Calculated properties

## NaGaSiTe₄ (space group No. 82)
r2SCAN+rVV10 results
formation energy: -0.43 eV/atom

## SiO2: α-quartz with 1 O and 1 P added, and 1 Si removed, in charge state +1, structure 0089a8
Our DFT code (PBEsol) results
energy from the start: -0.22 eV

## ThIrGe₂ (space group No. 63)
r2SCAN results
density: 11.75 g/cm³
energy above competing phases: 24 meV/atom
cohesive energy: 6.04 eV/atom
states at Fermi level: 0.43 per eV per atom

## Rh₃TeS (space group No. 99)
r2SCAN results
magnetic moment: 0.00 μB/atom

## CsCu₃S₂ (space group No. 164)
HSE06 results
calculated band gap: 2.59 eV

## SrPd₅ (space group No. 191)
r2SCAN results
formation energy: -0.38 eV/atom

## RbTlF2 (space group P4/nmm), (110) surface
r2SCAN+rVV10 results
remark: may be polar
surface energy: 1.41 J/m2

## TbNiSi2 (space group Cmcm), (001) surface, no spin
r2SCAN results
work function: 4.13 eV

## Ba₂Ru (space group No. 225)
PBE results
magnetic moment: 0.00 μB/atom

## Hf4Ga2C3 (space group P-3m1)
r2SCAN results
volume: 15.0 Å³/atom

## P-doped (10^16 cm⁻³) ZnTe alloyed with 10% ZnSe and grown at 1000 °C with an anion share of 0.4
VASP (PBEsol with hybrid band edges) results
log10 of the holes per cm³: 17.10
log10 of the compensating charge per cm³: 14.37
supersaturation: -1.22 eV

## CaMg₂Cl₆ (space group No. 148)
r2SCAN+rVV10 results
density: 2.33 g/cm³
energy above competing phases: 25 meV/atom
cohesive energy: 3.92 eV/atom

## Ca₄Cu₃P₃ (space group No. 160)
r2SCAN results
formation energy: -0.89 eV/atom

## Hf₂PON (space group No. 156), (011̄2)-oriented surface
r2SCAN results
surface energy: 1.34 J/m2

## LaCoSi (space group No. 129)
PBE results
density: 6.23 g/cm³
energy above competing phases: -71 meV/atom
cohesive energy: 5.29 eV/atom
states at Fermi level: 0.45 per eV per atom

## AgCdCr₂O₈ (space group No. 12)
r2SCAN+U results
calculated least direct gap: 0.76 eV

## Li₂PtCl₆ (space group No. 162)
vdW-DF-cx results
formation energy: -1.25 eV/atom

## BaZnBiSb (space group I4/mmm), (100) surface
r2SCAN+rVV10 results
surface energy: 0.65 J/m2

## hole in corundum-structured Ga₂O₃ under strains of +1% and −2%
Our DFT code (PBEsol+U) results
self-trapping energy: 0.975 eV
hopping barrier: 0.497 eV
optical depth: 2.70 eV

## half-Heusler LiAlSi
r2SCAN results
volume: 17.2 Å³/atom
expt.: volume 17.38 Å³/atom (diffraction)

## La3O4I (space group P4/mmm)
r2SCAN results
hole self-trapping energy: 0.55 eV
depth of the self-trapped hole's level: 1.58 eV

## NaBOTe (space group No. 36), (010)-oriented surface
r2SCAN+rVV10 results
ionization potential: 4.47 eV

## Cu₄Zn₂Sc₂S₇ (space group No. 160)
PBEsol results
calculated band gap: 0.00 eV

## hexagonal lanthanum tribromide, spin-restricted
r2SCAN results
density: 4.95 g/cm³
cohesive energy: 4.28 eV/atom
expt.: LaBr3 (P63/m): density 5.07 g/cm³, cohesive energy 4.32 eV per atom (heats of formation)